First-principles data

With r2SCAN+U with independent particles and r2SCAN+U's gap, we obtain for vanadium oxide (V2O3) [C2/c, #15] a difference in optical absorption threshold between polarizations of 0.27 eV, an ion-clamped dielectric constant within the independent-particle approximation (IPA) of 7.65, an α(589 nm) of 13.30 per μm and a theoretical maximum solar cell efficiency for a film 30 nm thick of 8.9 %.
Calculations on Bi2CoMnO6 [R3] with r2SCAN+U yield a bulk modulus B of 122 GPa.
Calculations on Cs4Mg7In2Sn2Sb12 [P23, #195] with r2SCAN+rVV10 yield a formation energy from the elements of -0.41 eV/atom.
Calculations on vanadium ruthenium boride (VRuB4) [Pmmn, #59] with r2SCAN yield an atomic volume of 8.7 Å³/atom.
With r2SCAN with the gap of G0W0 from r2SCAN, with independent particles, we obtain for BiB3O6 [Pca21] (gap: G0W0) a largest principal static electronic refractive index n(0) of 1.97 and a single-oscillator energy E_0 of 10.7 eV.
Calculations on cesium tin hydride (Cs2SnH6) [Fm-3m, #225] with r2SCAN yield an atomic volume of 19.9 Å³/atom.
With r2SCAN, we obtain for the Li-Pt-In compound Li2PtIn [P4/nmm, #129] a bulk modulus B of 68 GPa.
With PBEsol, we obtain for Ta6InSb [Pm-3] a G of 41 GPa and an E-modulus of 116 GPa.
Experimentally, BiNbO4 (Pnna) has an optical gap of 3.08 eV (at an unstated temperature, by diffuse reflectance, on a polycrystal). With G0W0 with spin-orbit coupling, we obtain for bismuth niobium oxide (BiNbO4) [C2/c, #15] a calculated band-gap energy of 3.67 eV.
Calculations on BeInAsTe [R3m] with r2SCAN+rVV10 yield a formation energy from the elements of -0.37 eV/atom.
With r2SCAN, we obtain for hafnium tin oxide (HfSnO4) [Cmmm, #65] (temperature: 300) a largest eigenvalue of κ_lat (r2SCAN, phonon BTE, T = 300 K) of 46.50 W m⁻¹ K⁻¹, a direction-averaged phonon thermal conductivity of the isotopically pure crystal at 300 K from the Boltzmann transport equation with r2SCAN of 33.54 W m⁻¹ K⁻¹, a relative weight of four-phonon processes in the scattering of heat-conducting phonons at 300 K (r2SCAN Boltzmann transport) of 3.6 %, a mean free path above which phonons carry half of the heat at 300 K (Boltzmann transport, r²SCAN) of 75.2 nm, a phononic thermal conductivity κ_ph parallel to the crystallographic a axis at 300 K from the BTE at the r2SCAN level of 25.28 W m⁻¹ K⁻¹ and a lattice thermal conductivity along the b axis at 300 K (BTE, r2SCAN) of 26.95 W m⁻¹ K⁻¹.
Calculations on manganese molybdenum oxide (MnMo2O4) [Fd-3m, #227] with r2SCAN+U (remark: the magnetic order is undecided) yield a magnetic moment per atom of 0.00 μ_B/atom.
With r2SCAN, we obtain for scandium hafnium niobium nitride (ScHf2NbN4) [Cmmm, #65] a D_calc of 10.15 g/cm³, an E_compound − E_competing phases of 64 meV/atom, a cohesive energy (E_coh) of 7.12 eV/atom and a DOS at E_F of 0.30 per eV per atom.
Calculations on iron ruthenium boride (FeRu5B12) [P-62m, #189] with PBEsol (remark: the magnetic order is undecided) yield a maximum atomic magnetic moment μ_max of 0.24 Bohr magnetons, a μ_0M of 0.02 T, a spin polarization ratio at the Fermi energy (absolute value) of 8 % and a FM stabilisation energy against the most favourable competing order of 0.0 meV per magnetic atom.
In experiments on K2ZrO3 (Pnma), the volume is 18.20 Å³/atom (diffraction). With HSE06+D3, we obtain for potassium zirconium oxide (K2ZrO3) [Cmc2_1, #36] an atomic volume of 17.1 Å³/atom.
Calculations on BiSbAsTe3SI [R3m] with rev-vdW-DF2 yield an atomic volume of 31.4 Å³/atom.
Calculations on Ti2BS [R-3m, #166] with PBEsol yield an atomic volume of 12.9 Å³/atom.
Calculations on LiLaGaNbN4 [P3_1, #144] with r2SCAN yield a calculated E_P at the smallest direct gap of 0.01 eV.
Calculations on antifluorite Ir2P (2 1 0) with r2SCAN yield a γ_surf of 2.14 J m-2.
Calculations on LaSbSiO6 [P-6c2, #188] (temperature: 300) with r2SCAN yield a largest eigenvalue of κ_lat (r2SCAN, phonon BTE, T = 300 K) of 12.83 W m⁻¹ K⁻¹, a direction-averaged phonon thermal conductivity of the isotopically pure crystal at 300 K from the Boltzmann transport equation with r2SCAN of 12.65 W m⁻¹ K⁻¹, a relative weight of four-phonon processes in the scattering of heat-conducting phonons at 300 K (r2SCAN Boltzmann transport) of 3.0 %, a mean free path above which phonons carry half of the heat at 300 K (Boltzmann transport, r²SCAN) of 50.8 nm, a phononic thermal conductivity κ_ph parallel to the crystallographic a axis at 300 K from the BTE at the r2SCAN level of 12.83 W m⁻¹ K⁻¹ and a lattice thermal conductivity along the b axis at 300 K (BTE, r2SCAN) of 12.83 W m⁻¹ K⁻¹.
With r2SCAN+rVV10, we obtain for calcium gadolinium thorium arsenide (CaGd2ThAs4) [P2/c, #13] a formation energy from the elements of -1.67 eV/atom.
Calculations on niobium fluoride (NbF4) [I4/mmm, #139] with r2SCAN+rVV10 yield a formation energy from the elements of -3.25 eV/atom.
With r2SCAN+rVV10, we obtain for Mo8BS16Br3 (0001) [R3, #146] a γ_surf of 0.13 J m-2.
With r2SCAN, we obtain for the (1 1 1) surface plane of tantalum cobalt aluminum germanide (Ta4Co4AlGe3) [P-43m, #215] (nonmagnetic calculation) a γ_surf of 2.34 J m-2.